DFT results

[GGA-PBE] Ta5As6 [P63/mcm], using the Ta5P6 cell parameters: average nearest-neighbor distance = 2.546 Å, ⟨dNN⟩ (As site, 5-fold coordination) = 2.571 Å
[GGA-PBE] ordered Sc0.5In0.5N [P3m1] (remark: without LO-TO splitting): top zone-centre optical mode = 548 1/cm
[GGA-PBEsol] c-Na3SbS4, +2% [111] uniaxial strain: static relative permittivity = 13
[MACE-MPA-0 (machine-learned potential)] NiSi2 [Fm-3m]: Hill shear modulus = 49.87 GPa, Hill-averaged Young's modulus = 135.8 GPa, elastic stiffness coefficient c11 = 219.6 GPa, elastic stiffness coefficient c12 = 135.8 GPa, elastic stiffness coefficient c44 = 55.99 GPa
[LAK] Sr2RuNbO6 [P4/mmm]: calculated bandgap = 0.0 eV
[GGA-PBE] cubic PbZrO3 [Pm-3m]: incompressibility = 157 GPa; vs experiment: PbZrO3 (orthorhombic (I), Pbam): bulk modulus 154 GPa (K0' fixed at 4, Birch-Murnaghan fit, X-ray diffraction)
[PBE0] In3P2As [Pmm2], (001) biaxial strain, ε = +1%: calculated bandgap = 1.6 eV
[PBE+U] Li3Fe2F7 [C2/c]: formation energy = -2.9 eV/atom
[r2SCAN+rVV10] ReCl6 [R-3], -3% [0001] uniaxial strain: mean lateral strain ε_lat = 0.681 %
[GGA-PBE] GaSbN2 [P3m1]: V/N = 17 Å3/atom
[GGA-PBEsol] BiPSe4 [Cmcm]: V/N = 29 Å3/atom
[GLLB-SC] ordered ZnS0.5Se0.5 [R3m]: calculated minimum direct energy gap = 2.689 eV
[SevenNet-0 (machine-learned potential)] Sr2FeTaO6 [P4/mmm]: V/N = 13 Å3/atom; vs experiment: Sr2FeTaO6 (P21/c): volume 12.57 Å³/atom (diffraction)
[DFT-LDA] WMoSi4 [Cmmm], +3% biaxial strain in the (100) plane: density of states within about 0.2 eV of the Fermi energy = 0.107 states/eV per atom, E(ε) − E(0) = 39.62 meV atom⁻¹, mean in-plane stress (negative in compression) = 15.00 GPa
[GGA-PBE] Cd3Mn2Te5 [R-3m] (remark: not the ground state): density of states within about 0.2 eV of the Fermi energy = 0.345 states/eV per atom, spin polarization around the Fermi energy = 35.80 %, largest atomic spin magnetic moment = 4.609 Bohr magnetons
[GGA-PBEsol] Cu2InGaO4 [P-3m1]: electron effective mass m* = 0.45 m_e
[AM05] Ti4CN3 [Cmmm], (100) biaxial strain, ε = -1%: V/N = 9 Å3/atom
[GW (G₀W₀@LDA)] K2NaCl3 [P-3m1], (0001) biaxial strain, ε = -0.75%: calculated minimum direct energy gap = 8.083 eV
[PBE+D3(BJ)] zinc-blende InAs, +6.75% [001]/[110] shear strain (remark: without LO-TO splitting): top zone-centre optical mode = 214 1/cm; vs experiment: unstrained InAs (F-43m): highest zone-centre phonon 217 cm⁻¹ (at room temperature, by Raman scattering)
[DFT-LDA] GeSb2S4, sheet: formation energy = -0.3 eV/atom
[r2SCAN meta-GGA] ordered Ti0.25Zr0.75O2 [Pmmm]: calculated minimum direct energy gap = 2.169 eV
[GGA-PBE] Ba2GaPO6 [Pmm2]: crystallographic density Dx = 5.607 g/cm3, average nearest-neighbor distance = 1.919 Å, unit cell dimension a = 3.689 Å, unit cell dimension b = 7.468 Å, cell length c = 5.068 Å, ⟨dNN⟩ (P site, 5-fold coordination) = 1.693 Å
[GGA-PBEsol] antiperovskite Co4N, antiferromagnetic order between adjacent (111) planes: density of states within about 0.4 eV of the Fermi energy = 1.716 states/eV per atom, largest atomic spin magnetic moment = 1.903 Bohr magnetons, E − E(FM start) = 116.1 meV per Co atom; vs experiment: Co4N (Pm-3m): ordered moment 1.75 μB (film, for Co, 17 K, polarised neutron reflectivity at 0.5 T)
[Tersoff (force field)] C3Si [P3m1], +2.4% [0001]/[1-100] shear strain: E(ε) − E(0) = 3.182 meV atom⁻¹, shear stress component = 4.821 GPa